NaSb5Te8 (space group P2/m, monoclinic) / r2SCAN+rVV10 / density: 6.06 g/cm³ / energy above competing phases: 4 meV/atom / cohesive energy: 2.73 eV/atom
P2RhRu2SiTi3 (space group Amm2, orthorhombic), spin-orbit: if heavy / linear response in r2SCAN / electron-phonon coupling λ: 0.66
KBiP2S6 (space group P21) / r²SCAN / volume: 25.1 Å³ per atom; vs expt.: volume 24.25 Å³/atom (293 K, diffraction)
CaGa4NaP4 (space group P-3m1, trigonal) / GGA-PBEsol / formation energy: -0.51 eV per atom
GaInS2 (space group P63mc, hexagonal) / HSE06 with spin-orbit coupling where it matters, at 300 K / density-of-states mass of the electrons in HSE06: 0.21 mₑ
N5O2Sc7 (space group C2/m, monoclinic) / r2SCAN, for the best-conducting or the mean polarisation / energy of the lowest plasmon for the best-conducting or the mean polarisation: 1.99 eV
lithium metaborate (space group I-42d, tetragonal) / HSE / magnetic moment: 0.00 μB per atom
alpha-V2O5 (space group Pmmn), temperature: 300 / r2SCAN+rVV10 / lattice thermal conductivity in its best direction at 300 K by the Boltzmann equation in r2SCAN: 11.00 W/(m K) / mean lattice thermal conductivity with one isotope of each element at 300 K by the Boltzmann equation in r2SCAN: 7.00 W/(m K) / share of the heat-carrying phonons' scattering that is by four-phonon collisions at 300 K by the Boltzmann equation in r2SCAN: 12.1 % / free path beyond which half of the heat is carried at 300 K by the Boltzmann equation in r2SCAN: 14.9 nm / lattice thermal conductivity along a at 300 K by the Boltzmann equation in r2SCAN: 6.27 W/(m K) / lattice thermal conductivity along b at 300 K by the Boltzmann equation in r2SCAN: 11.00 W/(m K); vs expt.: thermal conductivity 4.4 W/(m K) (298 K)
silver indium sulfide (space group P212121, orthorhombic) / r²SCAN / volume: 24.8 Å³ per atom; vs expt.: AgInS2 (R-3m): volume 19.76 Å³/atom (diffraction)
AlSi2Te6Tl3 (space group P-31c, trigonal), temperature: 600, bands: hse06, carriers: electrons, doping: 19 / AMSET without the carriers' screening of phonons (r2SCAN's bands fitted to HSE06's, with spin-orbit coupling) / Seebeck coefficient with 10¹⁹ electrons per cm³ at 600 K by AMSET: -447 μV/K / peak power factor with electrons at 600 K by AMSET: 6.8 μW/(cm K²) / peak power factor with electrons at 600 K by AMSET along the best axis: 8.7 μW/(cm K²) / ratio of the best axis's peak power factor with electrons at 600 K by AMSET to the worst axis's at that doping: 2.8 / peak figure of merit with electrons at 600 K for an assumed lattice: 0.36
ZrSn2Se4 (space group C2/m) / derived from AMSET without the carriers' screening of phonons (r2SCAN's bands fitted to HSE06's, with spin-orbit coupling), and from the phonons' Boltzmann equation (r2SCAN+rVV10) / peak figure of merit with electrons at 900 K for the lattice scaled from 300 K: 0.99
Na4NiO3 (space group C2/m, monoclinic) / r2SCAN+U / density: 2.94 g/cm³ / energy above competing phases: 99 meV/atom
La3Rh9SiB5 (space group P-62m) / r²SCAN / phonon-limited resistivity at 300 K along the best direction in r2SCAN: 14.03 μΩ cm / ratio of the highest to the lowest resistivity by direction in r2SCAN: 5.25 / phonon-limited resistivity at 77 K by Ziman's formula in r2SCAN: 5.60 μΩ cm / rise of the phonon-limited resistivity with temperature at 300 K in r2SCAN: 0.367 % per K / Drude lifetime of the electrons at 300 K in r2SCAN: 7.0 fs / plasma energy in r2SCAN: 4.79 eV
MgO8SiV2 (space group I-42d, tetragonal) / r2SCAN+U / volume: 21.4 Å³ per atom
BNSc3 (space group Cmcm, orthorhombic) / r²SCAN / density: 3.61 g/cm³ / energy above competing phases: 129 meV/atom / cohesive energy: 5.63 eV/atom / states at Fermi level: 0.60 per eV per atom
La2O2Te (space group P-3m1) / r²SCAN / magnetic moment: 0.00 μB per atom
Al2C2W (space group P63/mmc, hexagonal) / HSE / calculated band gap: 0.00 eV
Co5Ge3 (space group P-62m, hexagonal) / r²SCAN / volume: 12.4 Å³ per atom
KO6SrTaTi (space group Cm, monoclinic) / evGW0 / calculated band gap: 3.63 eV
Nb2Sb3Zr3 (space group P63/mcm, hexagonal) / r²SCAN / density: 8.07 g/cm³ / cohesive energy: 5.28 eV/atom / states at Fermi level: 0.691 per eV per atom
germanium disulfide (space group P42/nmc, tetragonal) / DD-r2SCANH with spin-orbit coupling / excess of the least direct gap over the band gap by DD-r2SCANH: 0.16 eV
NbS4Ti (space group P2/m, monoclinic) / r2SCAN+rVV10 / volume: 19.3 Å³ per atom
Ca2F2Te (space group P-3m1, trigonal) / HSE / calculated band gap: 2.37 eV
Cu21OTe16 (space group Pm, monoclinic) / r²SCAN / density: 7.09 g/cm³ / energy above competing phases: 59 meV/atom / cohesive energy: 3.25 eV/atom / states at Fermi level: 0.48 per eV per atom
LiN4TiVZn (space group Pc, monoclinic), (102) surface / r²SCAN / surface energy: 1.00 J/m²
Fe7Sn (space group Im-3m), (310) surface / r²SCAN / surface energy: 1.92 J/m²
GaMg12N4P3 (space group P4/mmm, tetragonal) / r²SCAN / bulk modulus: 94 GPa
Ge3Y (space group Cmcm, orthorhombic), (101) surface / r2SCAN+rVV10 / surface energy: 1.17 J/m²
Ni4TaNb3Sb4O24 (space group P1) / r2SCAN+U with the gap of HSE06, with independent particles / film's extinction coefficient k at 193 nm: 1.02 / film's refractive index n at 193 nm: 2.34
CuLaO3 (space group Pnma, orthorhombic) / r2SCAN+U / energy above competing phases: 55 meV/atom
Be2Al2CSe3 (space group P-4m2) / r²SCAN / bulk modulus: 95 GPa
B2MoTa (space group Amm2, orthorhombic), spin-orbit: if heavy / Ziman's formula (on r2SCAN's electron-phonon coupling, with PBEsol's spin-orbit correction) / rise of the phonon-limited resistivity with temperature at 300 K in r2SCAN, with any correction for spin-orbit coupling: 0.430 % per K